Calculated properties

Q: What does DFT (PBE) give for hexagonal lithium iodide (P6_3mc)?
A: The average volume per atom is 33 A^3/atom.
In experiments on LiI (Fm-3m), the volume is 27.00 Å³/atom (diffraction).

Q: What does r2SCAN meta-GGA give for orthorhombic PdAg3 (Cmmm)?
A: The density of states within about 0.2 eV of the Fermi energy is 0.293 states/eV per atom.

Task: estimate the DFT (PBEsol) result for Na3TaS4 (P-43m).
Answer: ΔH_f -1.1 eV per atom

Q: What does DFT (PBEsol) give for γ-titanium aluminide?
A: The density of states within about 0.2 eV of the Fermi energy is 0.899 states/eV per atom.

Task: estimate the PBE+D3 result for rhombohedral InAl3O6 (R3) (-1.2% biaxial strain in the (0001) plane).
Answer: theoretical electronic band gap 3.9 eV

Task: estimate the DFT-LDA result for rhombohedral Cs2ZnSeSO6 (R-3m).
Answer: average volume per atom 16 A^3/atom

Task: estimate the PBE+D3(BJ) result for hexagonal zinc oxide (P6_3/mmc) (remark: without LO-TO splitting).
Answer: highest-frequency Γ mode without LO–TO splitting 524 1/cm
Experimentally, ZnO (P63mc) has a highest zone-centre phonon of 552 cm⁻¹ (the silent B1 mode, at 10 K, by inelastic neutron scattering, on a single crystal).

Q: What does MACE-MPA-0 (machine-learned potential) give for tetragonal Ce3Hg (I4/mmm)?
A: The average volume per atom is 27 A^3/atom.

Task: estimate the DFT-LDA result for rhombohedral GeInSbS4 (R3m).
Answer: average volume per atom 21 A^3/atom

Q: What does DFT (PBE) give for trigonal CaAgGaSb2 (P3m1) (+1% biaxial strain in the (10-10) plane)?
A: The density of states within about 0.2 eV of the Fermi energy is 0.275 states/eV per atom.

Q: What does optB88-vdW give for Mo3WS8 (Imm2)?
A: The directionally averaged hole effective mass (harmonic mean) is 0.750 m0, the Voigt–Reuss–Hill shear modulus is 37.25 GPa, the Hill-averaged Young's modulus is 92.12 GPa and the ν (Hill average) is 0.236.

Q: What does DFT-LDA give for a sheet of Hf3S5Se?
A: The electron effective mass m* is 0.38 m0.

Task: estimate the PET-MAD-S 1.6 (machine-learned potential) result for monoclinic SnGeGaSb3Te8 (Pm) (remark: doubtful: it includes the strain energy of another functional's geometry).
Answer: ΔH_f 0.0 eV per atom

Q: What does PET-MAD-S 1.6+D3(BJ) (machine-learned potential) give for trigonal Ga8Te2Se3S3 (P3m1) (remark: without LO-TO splitting)?
A: The highest-frequency Γ mode without LO–TO splitting is 331 1/cm.

Q: What does DFT (PBE) give for rhombohedral CrNiPt2Cd2 (R3m) (remark: not the ground state)?
A: The ΔH_f is 0.2 eV per atom.

Task: estimate the HSE06 hybrid DFT result for Ba2ZrTiO6 (I4mm) (on the lattice of Pb2ZrTiO6).
Answer: theoretical electronic band gap 3.9 eV
Experiment gives unstrained Ba2ZrTiO6 (alloy, Pm-3m) a band gap of 3.3 eV (diffuse reflectance).

Q: What does GFN1-xTB (tight binding) give for WMo2ReS8 (Pmm2) (+3% uniaxial strain along [100]) (remark: doubtful: it relaxed to a cell whose proportions differ from the given one's by over 8%)?
A: The average volume per atom is 18 A^3/atom.

Task: estimate the PET-OMat-S (machine-learned potential) result for monoclinic PtPdSi2 (P2_1/m).
Answer: average volume per atom 15 A^3/atom

Q: What does r2SCAN meta-GGA give for monoclinic Ag2CoSnO4 (C2/m) (spins ferromagnetic)?
A: The net magnetic moment μ is 0.4 μB/atom.

Q: What does DFT-LDA give for CoCu2Ni (P3m1) (remark: doubtful: it includes the strain energy of another functional's geometry)?
A: The ΔH_f is 0.1 eV per atom.

Q: What does SevenNet-l3i5 (machine-learned potential) give for rhombohedral K4PbP2 (R-3m) (remark: without LO-TO splitting)?
A: The highest-frequency Γ mode without LO–TO splitting is 265 1/cm.

Task: estimate the PW91 result for hexagonal Ti2P4Te (P-6m2) (on the lattice of Ti2P4Se).
Answer: density of states within about 0.2 eV of the Fermi energy 0.510 states/eV per atom

Q: What does r2SCAN meta-GGA give for trigonal B2NP (P3m1)?
A: The min. optical phonon freq. at Γ (imag. as negative) is 286.5 1/cm.

Task: estimate the DFT-LDA result for trigonal Cd3Se2Te (P3m1) (+1% biaxial strain in the (0001) plane) (remark: doubtful: the gap is so narrow that the bands may be crossed or inverted).
Answer: theoretical minimum vertical band gap 0.030 eV

Task: estimate the CHGNet 0.3.0 (machine-learned potential) result for CuSn4 (Ccce) (+1% biaxial strain in the (001) plane).
Answer: elastic strain energy 0.366 meV per atom and avg. in-plane stress (+ = tension) 0.215 GPa

Task: estimate the WC result for fluorite-type lutetium dihydride (Fm-3m).
Answer: density of states within about 0.2 eV of the Fermi energy 0.193 states/eV per atom and mean Fermi speed 7.165 10⁵ m/s

Q: What does PET-OMat-S (machine-learned potential) give for Fe2Pt3Pd3 (P-4m2)?
A: The elastic modulus C44 is 101.6 GPa, the ν (Hill average) is 0.317, the isotropic aggregate V_P is 4.336 km s⁻¹, the aggregate shear-wave velocity V_S is 2.246 km s⁻¹ and the Debye temperature derived from elastic moduli is 305.0 K.

Task: estimate the DFT (PBE) result for tetragonal Au2Cu2InAg (I4mm).
Answer: ΔH_f 0.0 eV per atom

Task: estimate the HSE06@PBE result for rhombohedral InGa3O6 (R3) (+1% biaxial strain in the (0001) plane).
Answer: theoretical electronic band gap 3.9 eV
Experimentally, (In0.25Ga0.75)2O3 (alloy) has a band gap of 4.55 eV (film).

Q: What does WC give for tetragonal SrCaNb2O6 (P4/mmm)?
A: The ΔH_f is -3.1 eV per atom.

Q: What does DFT (PBE) give for cubic barium zirconate (Pm-3m) (at 6 GPa)?
A: The lattice parameter a is 4.184 Å, the calculated density is 6.269 g/cm^3, the mean nearest-neighbour distance is 2.265 Å, the smallest first-neighbour distance of barium is 2.959 Å, the longest Ba bond length in the first coordination shell is 2.959 Å and the (V − V_0)/V_0 is -3.628 %.
When BaZrO3 (cubic perovskite, Pm-3m) at ambient pressure is measured, a = 4.193 Å. When BaZrO3 (perovskite type, Pm-3m) at ambient pressure is measured, the density is 6.232 g/cm³ (X-ray cell volume).

Task: estimate the DFT (PBE) result for monoclinic ScAl3O6 (Pm) (on the lattice of GaAl3O6).
Answer: theoretical minimum vertical band gap 3.731 eV